First-principles data

1. rhombohedral AlBN2 in R3m, #160, +1% axial strain in the [0001] direction: PBE0@PBE calculated smallest direct gap 5.978 eV
2. calcite-type aluminum orthoborate: PBEsol mean electron effective mass 0.93 m_e
3. hexagonal sodium (Na) in P63/mmc, #194: r2SCAN+D3(BJ) volume 36.3 Å³/atom; vs experiment: volume 37.81 Å³/atom (5 K, diffraction)
4. trigonal magnesium germanium nitride (MgGeN2) in P3m1, #156, +3% (0001) biaxial strain: PBEsol strain normal to the (0001) plane -1.493 %
5. CrB-type nickel monoboride: AM05 density of states within about 0.2 eV of the Fermi level 0.283 states/eV per atom, mean Fermi velocity 4.639 10⁵ m/s
6. Al in Fm-3m, +1% biaxial strain in the (110) plane, other dimensions held: r²SCAN phonon-limited resistivity at 300 K 2.3 μΩ cm; vs experiment: unstrained Al (Fm-3m): resistivity 2.655 μΩ cm (293 K, 99.96% pure)
7. AlBP2 in P-4m2, -1% uniaxial strain along [100]: PBEsol lattice constant c 5.229 Å, density 2.658 g/cm³, mean distance to the nearest neighbour 2.102 Å, shortest distance from B to its first shell of neighbours 2.030 Å, longest distance from B to its first shell of neighbours 2.042 Å, mean transverse strain 0.170 %
8. rhombohedral molybdenum diboride, (0001)-plane biaxial strain: +1.5%, cell clamped out of plane: PBEsol mean distance to the nearest neighbour 1.948 Å, shortest distance from Mo to its first shell of neighbours 2.219 Å, longest distance from Mo to its first shell of neighbours 2.369 Å
9. rocksalt calcium oxide in Fm-3m, #225: PET-OMat-S (machine-learned potential) volume 14.2 Å³/atom; vs experiment: volume 13.95 Å³/atom (298 K, diffraction)
10. B1 lead selenide, -0.8% (001) biaxial strain: GFN1-xTB (tight binding) energy relative to the unstrained cell 3.033 meV/atom, mean in-plane stress, positive in tension -2.379 GPa
11. tetragonal Ti2HfCN2 in I4/mmm, #139: LDA formation energy -1.73 eV/atom
12. zinc-blende CdS in F-43m: PBEsol shear modulus (Hill average) 17.50 GPa, Young's modulus (Hill average) 47.94 GPa, elastic constant C11 74.11 GPa, elastic constant C12 54.85 GPa, elastic constant C44 26.08 GPa; vs experiment: CdS (P63mc): shear modulus 15 GPa, Young's modulus 42 GPa
13. W2Mo in P-3m1: PBEsol resistivity from phonons at 300 K (in the basal plane) 5.373 μΩ cm, resistivity from phonons at 300 K (along c) 5.224 μΩ cm, electron-phonon coupling constant λ 0.324, electrons' mean free path at 300 K 15.38 nm
14. trigonal Ni2Ga3 in P-3m1, #164, -1% (0001) biaxial strain: PBEsol lattice constant a 3.964 Å, lattice constant c 4.886 Å, density 8.157 g/cm³, mean distance to the nearest neighbour 2.408 Å, shortest distance from Ga to its first shell of neighbours 2.393 Å, longest distance from Ga to its first shell of neighbours 2.885 Å; vs experiment: unstrained Ni2Ga3 (β', trigonal or hexagonal, P-3m1): a = 4.054, c = 4.882 Å
15. rock-salt ZrC in Fm-3m, +1.5% biaxial strain in the (001) plane: PBEsol volume 13.0 Å³/atom; vs experiment: unstrained ZrC (Fm-3m): volume 12.98 Å³/atom (298 K, diffraction)
16. LiBeAs in P4/nmm: PBEsol elastic constant C33 98.64 GPa, elastic constant C44 35.88 GPa, Poisson's ratio (Hill average) 0.232, longitudinal speed of sound in a polycrystal 5.455 km/s, transverse speed of sound in a polycrystal 3.221 km/s, elastic Debye temperature 439.1 K
17. B2AsN in P-4m2: LDA volume 9.3 Å³/atom
18. rocksalt scandium monosulfide: RPBE volume 18.3 Å³/atom; vs experiment: volume 17.23 Å³/atom (diffraction)
19. rocksalt lanthanum monotelluride in Fm-3m, #225, P = 3 GPa: MACE-MPA-0 (machine-learned potential) volume 32.5 Å³/atom; vs experiment: LaTe (Fm-3m) at ambient pressure: volume 33.22 Å³/atom (diffraction)
20. tetragonal dimolybdenum nitride (Mo2N) in P42/mnm, #136: WC density of states within about 0.2 eV of the Fermi level 0.739 states/eV per atom
21. calcite-type zinc carbonate: GLLB-SC hole mass (harmonic mean over directions) 1.830 m_e
22. trigonal Ag3Ga in P-3m1, #164: LDA volume 16.2 Å³/atom
23. rhombohedral ordered In0.5Al0.5N in R-3m, #166: PBEsol (remark: doubtful) mean lattice thermal conductivity at 300 K 11.54 W/(m K), lattice thermal conductivity across the c axis at 300 K 11.41 W/(m K), lattice thermal conductivity along the c axis at 300 K 11.79 W/(m K), mean lattice thermal conductivity at 300 K with a single isotope of each element 11.55 W/(m K)
24. δ-TiH2 in Fm-3m, -1% biaxial strain in the (001) plane: PBE resistivity times mean free path, ρλ (in the basal plane) 12.77 10⁻¹⁶ Ω m², resistivity times mean free path, ρλ (along c) 11.51 10⁻¹⁶ Ω m², energy relative to the unstrained cell -0.672 meV/atom, mean in-plane stress, positive in tension 0.659 GPa
25. tetragonal TiAlN2 in P4/nmm, #129: PBE (remark: doubtful: it includes the strain energy of another functional's geometry) formation energy -1.66 eV/atom
26. GaAl2PN4 in I-42m: PET-OMat-S (machine-learned potential) formation energy -0.58 eV/atom
27. orthorhombic NaLiS in Imm2, #44: PET-OMat-S (machine-learned potential) volume 19.9 Å³/atom
28. wurtzite Si0.5Ge0.5, +1.2% (0001) biaxial strain: HSE06 calculated band gap 0.91 eV; vs experiment: Si0.5Ge0.5 (alloy, amorphous): optical gap 1.45 eV (film, hydrogenated a-Si,Ge:H, about 50 at.% Ge, glow discharge, Tauc plot)
29. LaYO3 in P-6m2: PBEsol volume 20.3 Å³/atom
30. tetragonal YTiGe in P4/nmm, #129: PBEsol volume 20.4 Å³/atom; vs experiment: volume 20.85 Å³/atom (diffraction)
31. tetragonal ordered Cd0.5Zn0.5Se in P-4m2, #115: r²SCAN lattice constant a 4.146 Å, lattice constant c 5.971 Å, density 5.432 g/cm³, mean distance to the nearest neighbour 2.515 Å
32. tetragonal lutetium arsenate (LuAsO4) in I41/amd, #141: r²SCAN (remark: doubtful) hole mass (harmonic mean over directions) 2.377 m_e